Computed values

* 1T-hafnium diselenide, -1.5% biaxial strain in the (0001) plane: DFT-LDA (remark: without LO-TO splitting) highest phonon wavenumber at q = 0 (without LO–TO splitting) 226 cm-1
* theta-tantalum mononitride (#187): SevenNet-l3i5 (machine-learned potential) (remark: without LO-TO splitting) highest phonon wavenumber at q = 0 (without LO–TO splitting) 503 cm-1
* KNaGeF6 (F-43m), -1.5% biaxial strain in the (001) plane: GGA-PBEsol (remark: without LO-TO splitting) highest phonon wavenumber at q = 0 (without LO–TO splitting) 608 cm-1
* Co2PdPt (P21/m): MACE-MPA-0 (machine-learned potential) (remark: without LO-TO splitting) highest phonon wavenumber at q = 0 (without LO–TO splitting) 228 cm-1
* SiGe (#156), +2.4% uniaxial strain along [11-20]: GFN1-xTB (tight binding) (remark: without LO-TO splitting) highest phonon wavenumber at q = 0 (without LO–TO splitting) 426 cm-1 [lab value: Si0.5Ge0.5 (diamond-type random alloy, Fd-3m): highest zone-centre phonon 490 cm⁻¹ (film, 300 K, Raman scattering)]
* Ga2AgAu (#225): GGA-PBE (remark: without LO-TO splitting) highest phonon wavenumber at q = 0 (without LO–TO splitting) 104 cm-1
* bismuth trisulfide (#166), +0.75% biaxial strain in the (0001) plane: PET-MAD-S 1.6+D3(BJ) (machine-learned potential) (remark: without LO-TO splitting) highest phonon wavenumber at q = 0 (without LO–TO splitting) 271 cm-1
* Cd2PbSSe2 (#164): PET-MAD-S 1.6 (machine-learned potential) (remark: without LO-TO splitting) highest phonon wavenumber at q = 0 (without LO–TO splitting) 222 cm-1